First-principles data

With r2SCAN meta-GGA, we obtain for F1 K5 La4 O16 Si4 in I-4 a calculated bandgap of 5.6 eV. Calculations on ordered Na0.5Li2.5Sb in R3m with HSE06 hybrid DFT yield a calculated bandgap of 1.2 eV. Calculations on Ag1 Cd1 O4 V1 in Cmcm with HSE06 hybrid DFT yield a calculated bandgap of 3.3 eV. Calculations on N2 Sr1 Ti1 in I-42d with r2SCAN meta-GGA yield a calculated bandgap of 2.9 eV. When N2 Sr1 Ti1 (P4/nmm) is measured, the band gap is 1.63 eV (polycrystal, optical absorption edge). With HSE06 hybrid DFT, we obtain for Al1 Cl4 I1 in C2/c a calculated bandgap of 2.7 eV. Calculations on Ba1 Br3 Na1 in Pnma with r2SCAN meta-GGA yield a calculated bandgap of 5.2 eV. Calculations on NaCaLaTe3 in Imm2 with GW (G0W0 from r2SCAN) yield a calculated bandgap of 2.5 eV. With HSE06 hybrid DFT, we obtain for F6 Li2 Zr1 in P-31m a calculated bandgap of 9.1 eV. Calculations on Al4O2(BO4)(BO3) in Cmc21 with HSE06 hybrid DFT yield a calculated bandgap of 7.2 eV. Calculations on Hf6CoTe2 in P-62m with r2SCAN+rVV10 yield a calculated bandgap of 0.0 eV. With r2SCAN meta-GGA, we obtain for Ge2 Sn1 Yb2 in P4/mbm a calculated bandgap of 0.0 eV. Calculations on Li4ScTaN4 in P2/m with HSE06 hybrid DFT yield a calculated bandgap of 2.1 eV.